First-principles data

| compound | symmetry | case | method | result | measured |
|---|---|---|---|---|---|
| Li2AlCrS4 | P2/m | - | DFT-PBE | energy of formation -1.1 eV/atom | - |
| Ca2ZrBr6 | P21/m | - | r2SCAN+rVV10 | energy of formation -2.0 eV/atom | - |
| hexagonal B3 Hf1 Rh6 | P6_3mc | - | DFT-r2SCAN | net moment 0.0 μB/atom | - |
| tetragonal Cs1 In1 O2 | I-42d | - | r2SCAN+rVV10 | volume 21 Å³/atom | - |
| YNi6B4 | P-6m2 | - | DFT-r2SCAN | density 7.52 g/cm³; energy above competing phases 115 meV/atom; cohesive energy 5.51 eV/atom; states at Fermi level 0.55 per eV per atom | - |
| hexagonal As6 Cl2 O21 Pb7 | P6_3/m | - | r2SCAN+rVV10 | density 5.88 g/cm³; energy above competing phases 96 meV/atom; cohesive energy 4.24 eV/atom | - |
| monoclinic F8 Hg1 Pb1 | C2/m | - | DFT-r2SCAN | net moment 0.0 μB/atom | - |
| spinel CdAl2O4 | - | - | r2SCAN+rVV10 | bulk modulus 199 GPa | - |
| PrPt2Be | P6222 | no spin | DFT-PBE | density 12.11 g/cm³; states at Fermi level 0.58 per eV per atom | - |
| rhombohedral Be1 H3 Li1 | R-3c | - | DFT-r2SCAN | calculated least direct gap 3.34 eV | - |
| hexagonal Ge1 Lu1 Ru1 | P-62m | - | DFT-r2SCAN | net moment 0.0 μB/atom | - |
| monoclinic P2 S6 Sn1 | C2 | - | HSE06+D3 | calculated least direct gap 2.23 eV; density 3.18 g/cm³; energy above competing phases -43 meV/atom | - |
| monoclinic Cl6 Li1 Ti2 | C2 | - | r2SCAN+U+rVV10 | largest atomic moment 1.41 μB; magnetisation 0.00 T; lead of parallel spins over the best other order -2.9 meV per magnetic atom | - |
| tetragonal S1 Te4 Zn5 | I-4m2 | - | DFT-HSE06 | calculated band gap 2.1 eV | - |
| tetragonal Au1 Na2 O3 Y1 | P4/mmm | - | r2SCAN+rVV10 | volume 14 Å³/atom | - |
| trigonal Be2 C2 Hf1 | P-3m1 | - | DFT-HSE06 | calculated band gap 0.0 eV | - |
| trigonal Ca1 Mn2 Sb2 | P-3m1 | - | DFT-HSE06 | volume 27 Å³/atom | - |
| zircon-type LuPO4 | I41/amd | - | PBE0 | calculated band gap 8.8 eV | optical gap = 8.6 eV (host exciton creation energy) |
| rhombohedral Be3 Cu1 Ti2 | R-3m | - | DFT-PBE | calculated band gap 0.0 eV | - |
| orthorhombic Ba1 Be2 Ge2 O7 | Pmn2_1 | - | DFT-r2SCAN | net moment 0.0 μB/atom | - |
| LaNi3In6 | Pmmn | - | DFT-r2SCAN | volume 20 Å³/atom | volume = 20.12 Å³/atom (diffraction) |
| PbSn3O8 | Pmn21 | - | r2SCAN+rVV10 | volume 12 Å³/atom | - |
| LiGd4RhSi4 | P21/m | - | DFT-r2SCAN | energy of formation -0.8 eV/atom | - |
| triclinic B2 Cr1 Hf1 O6 | P-1 | - | r2SCAN+U | largest atomic moment 3.21 μB; magnetisation 0.00 T; lead of parallel spins over the best other order -1.1 meV per magnetic atom | - |
| cubic antiperovskite Li3HS | - | - | DFT-PBE | bulk modulus 44 GPa | - |
| orthorhombic H1 Ir1 O2 | Pmn2_1 | - | r2SCAN+D4 | net moment 0.0 μB/atom | - |
| rhombohedral Li1 Mn2 O6 Sc1 | R3 | - | r2SCAN+U | density 4.30 g/cm³; energy above competing phases 16 meV/atom | - |
| TlGa(SO4)2 | P321 | - | DFT-r2SCAN | net moment 0.0 μB/atom | - |
| cubic F3 Mg1 Mn1 | Pm-3m | - | r2SCAN+U | density 3.53 g/cm³; energy above competing phases 469 meV/atom | - |
| BaFe4O7 | P1 | - | r2SCAN+U | energy of formation -1.9 eV/atom | - |
| K4RhO5 | I4 | - | DFT-r2SCAN | energy of formation -1.3 eV/atom | - |
| orthorhombic ReO2 | - | - | DFT-PBEsol | volume 10 Å³/atom | volume = 10.41 Å³/atom (diffraction) |